Computed values

## ZrLi2Cs2Te4 [C2/m]
DFT-r2SCAN results
V/N: 33.9 Å3/atom

## RbBiF4 [Cmc21]
DFT-r2SCAN results
V/N: 21.4 Å3/atom

## TiYbN2 [R-3m]
DFT-r2SCAN results
V/N: 11.3 Å3/atom

## lithium hexachlorohafnate (Li2HfCl6) [P-31m]
r²SCAN+rVV10 results
V/N: 22.2 Å3/atom

## Zn4Ag5Mg [C2/m]
DFT-r2SCAN results
V/N: 16.3 Å3/atom

## Be2PdRu [Fm-3m]
DFT-r2SCAN results
V/N: 10.8 Å3/atom

## Ag2SrBaRb4 [P3m1]
DFT-r2SCAN results
V/N: 64.0 Å3/atom

## LiYPtSn [F-43m]
DFT-r2SCAN results
V/N: 18.8 Å3/atom

## AlBeIr [P4/nmm]
DFT-r2SCAN results
V/N: 12.1 Å3/atom

## Hf2ZrN3I3 [Pmmn]
r²SCAN+rVV10 results
V/N: 24.0 Å3/atom

## iridium(VI) oxide (IrO3) [R-3c]
DFT-r2SCAN results
V/N: 10.6 Å3/atom

## calcite-type gallium orthoborate
DFT-r2SCAN results
V/N: 8.6 Å3/atom
experimental value: volume = 8.53 Å³/atom (100 K, diffraction)

## hexagonal lanthanum trichloride
DFT-r2SCAN results
V/N: 27.0 Å3/atom

## MoWN4 [P-6m2]
DFT-r2SCAN results
V/N: 9.5 Å3/atom

## MgNaBO3 [C2/c]
r²SCAN+rVV10 results
V/N: 9.8 Å3/atom
experimental value: volume = 10.02 Å³/atom (295 K, diffraction)

## PdBaGe [P2_13]
DFT-r2SCAN results
V/N: 26.3 Å3/atom

## Ba3AsBr3 [P2/m]
r²SCAN+rVV10 results
V/N: 37.7 Å3/atom

## Bi2Mn2Ca [P-3m1]
r²SCAN+rVV10 results
V/N: 27.7 Å3/atom

## CdCN2 [R-3m]
rev-vdW-DF2 results
V/N: 13.3 Å3/atom
experimental value: volume = 13.10 Å³/atom (diffraction)

## B2As4O9 [P6_3]
r²SCAN+rVV10 results
V/N: 15.1 Å3/atom

## beta-zirconium nitride bromide
r²SCAN+D4 results
V/N: 18.9 Å3/atom
experimental value: ZrNBr (Pmmn): volume = 21.37 Å³/atom (diffraction)

## BiTlO2 [C2/c]
r²SCAN+rVV10 results
V/N: 20.4 Å3/atom

## Be5Zr [P6/mmm]
r²SCAN+rVV10 results
V/N: 10.4 Å3/atom

## cristobalite-type phosphoryl nitride [I2_12_12_1]
DFT-HSE06 results
V/N: 12.7 Å3/atom